Calculated properties

r²SCAN+rVV10 run on MgSnGe2Sb4 in Cm finished: density of states within about 0.2 eV of the Fermi energy = 0.375 states/eV per atom
r²SCAN run on TaMoNbWN4 in Pmm2, +4.5% shear deformation between [100] and [010] finished: density of states within about 0.2 eV of the Fermi energy = 0.380 states/eV per atom, elastic strain energy = 11.52 meV per atom, τ = 7.804 GPa
GGA-PBE run on Cr3As2Sb in Pm finished: a-axis length = 8.677 Å, unit cell dimension b = 3.697 Å, cell parameter along the c axis = 13.26 Å, angle β between the conventional lattice vectors a and c = 102.3 deg
RPBE run on 4H-gold, +1.5% strain applied along the [0001] axis (remark: doubtful: the k-mesh, or the interpolation on it, may be too coarse) finished: density of states within about 0.2 eV of the Fermi energy = 0.295 states/eV per atom
GGA-PBE run on KAgTe in P4/nmm, +1.5% uniaxial strain along [100], other dimensions held finished: elastic strain energy = 0.934 meV per atom, uniaxial stress (tension positive) = 0.623 GPa
DFT-LDA run on 8H-zinc sulphide in P63mc finished: electron band mass = 0.15 m0 [measured: ZnS (phase not stated): electron mass 0.28 m_e (at Γ)]
DFT-LDA run on Sr3Co2O5Br2 in I4/mmm finished: magnetic moment = 0.2 μB per atom
GGA-PBEsol run on Li4CaMgSi2 in R3m, biaxially strained by +2% in the (0001) plane finished: a-axis length = 4.578 Å, cell parameter along the c axis = 23.44 Å, D_calc = 1.736 g cm⁻³, nearest-neighbor distance averaged over all atoms = 2.747 Å, shortest center-to-vertex distance in the Ca coordination polyhedron = 2.868 Å, distance from calcium to the furthest atom in its first coordination sphere = 3.299 Å
GGA-PBE run on WGeSi in Cm finished: formation enthalpy = -0.1 eV per atom
r²SCAN run on Fe5SbO8 in C2 finished: magnetic moment = 0.0 μB per atom
GGA-PBEsol run on hcp iron in P63/mmc, biaxially strained by +0.5% in the (0001) plane finished: a-axis length = 2.439 Å, cell parameter along the c axis = 3.830 Å, D_calc = 9.399 g cm⁻³, nearest-neighbor distance averaged over all atoms = 2.377 Å, shortest center-to-vertex distance in the Fe coordination polyhedron = 2.377 Å, distance from iron to the furthest atom in its first coordination sphere = 2.439 Å [measured: unstrained Fe (bcc, Im-3m): density 7.874 g/cm³ (293 K)]
GGA-PBE run on Ca2CuBiO4 in P4/mmm finished: lowest Γ-point phonon frequency excluding acoustic modes (imaginary reported as negative) = -187.6 1/cm
GGA-PBE run on RbGaCuAs2 in P-4m2 (remark: doubtful: it includes the strain energy of another functional's geometry) finished: formation enthalpy = -0.2 eV per atom
DFT-LDA run on 1T-TiSe2 in P-3m1 (remark: without LO-TO splitting) finished: top zone-centre optical mode = 315 1/cm
rev-vdW-DF2 run on Ge2As2Te5 in P-3m1, biaxially strained by +2.4% in the (0001) plane finished: perpendicular strain ε_⊥ along the (0001) normal = -2.581 %
WC run on Tl2ClI in Amm2 finished: harmonic mean of the directional hole effective masses = 0.332 m0
GGA-PBE run on β-Si3N4 in P63/m, +1.5% biaxial strain in the (0001) plane, other dimensions held finished: harmonic mean of the directional hole effective masses = 1.105 m0, elastic strain energy = 8.261 meV per atom, mean in-plane stress σ_∥ (positive = tensile) = 8.292 GPa
DFT-LDA run on Mg4SSeTe2 in P-42m finished: electron band mass = 0.19 m0
revPBE run on ScBiO2Se in I4mm finished: harmonic mean of the directional hole effective masses = 0.458 m0
DFT-LDA run on lithium barium fluoride in Pm-3m, +4.5% shear deformation between [110] and [001] (remark: without LO-TO splitting) finished: top zone-centre optical mode = 450 1/cm
r²SCAN+rVV10 run on CrNbS4 in P-6m2, -2.4% biaxial strain in the (0001) plane (remark: doubtful) finished: volume per atom = 17 Å^3/atom
r²SCAN+rVV10 run on WMo7Ir5Pt3 in Pm, +2% strain applied along the [001] axis finished: density of states within about 0.4 eV of the Fermi energy = 0.569 states/eV per atom, elastic strain energy = 8.035 meV per atom, uniaxial stress (tension positive) = 8.614 GPa
GGA-PBEsol run on Cd2InAl3O8 in Cm finished: a-axis length = 18.00 Å, unit cell dimension b = 3.201 Å, cell parameter along the c axis = 5.587 Å, D_calc = 5.695 g cm⁻³, nearest-neighbor distance averaged over all atoms = 1.948 Å, angle β between the conventional lattice vectors a and c = 96.48 deg
PBE+U run on GdCr4Ga2 in P42/mnm finished: volume per atom = 16 Å^3/atom
GGA-PBE run on TiHf2NbO8 in Cmm2 finished: maximum local spin moment = 0.452 μ_B
PBE+SOC run on β′-TiNi2Al finished: computed VBM–CBM gap = 0.0 eV [measured: band gap 0 eV (Heusler, a metal, no gap)]
r²SCAN run on Hf2TiCN2 in Imm2, +2.25% biaxial strain in the (001) plane finished: density of states within about 0.2 eV of the Fermi energy = 0.318 states/eV per atom, mean in-plane stress σ_∥ (positive = tensile) = 12.41 GPa
rev-vdW-DF2 run on NbWCN in Pmm2, biaxially strained by -4.5% in the (010) plane finished: density of states within about 0.2 eV of the Fermi energy = 0.133 states/eV per atom, elastic strain energy = 114.6 meV per atom, mean in-plane stress σ_∥ (positive = tensile) = -38.97 GPa
AM05 run on iron platinum in Pm-3m (remark: not the ground state) finished: magnetic moment = 1.7 μB per atom [measured: FePt (P4/mmm): net moment 1.7 μB/atom]
GGA-PBEsol run on strontium hydride chloride in P4/nmm finished: computed VBM–CBM gap = 3.8 eV
rev-vdW-DF2 run on Si4C3Ge in R3m finished: formation enthalpy = 0.0 eV per atom
PBE+D3(BJ) run on In4TeSe2S in R3m finished: a-axis length = 4.069 Å, cell parameter along the c axis = 49.72 Å, D_calc = 5.428 g cm⁻³, nearest-neighbor distance averaged over all atoms = 2.679 Å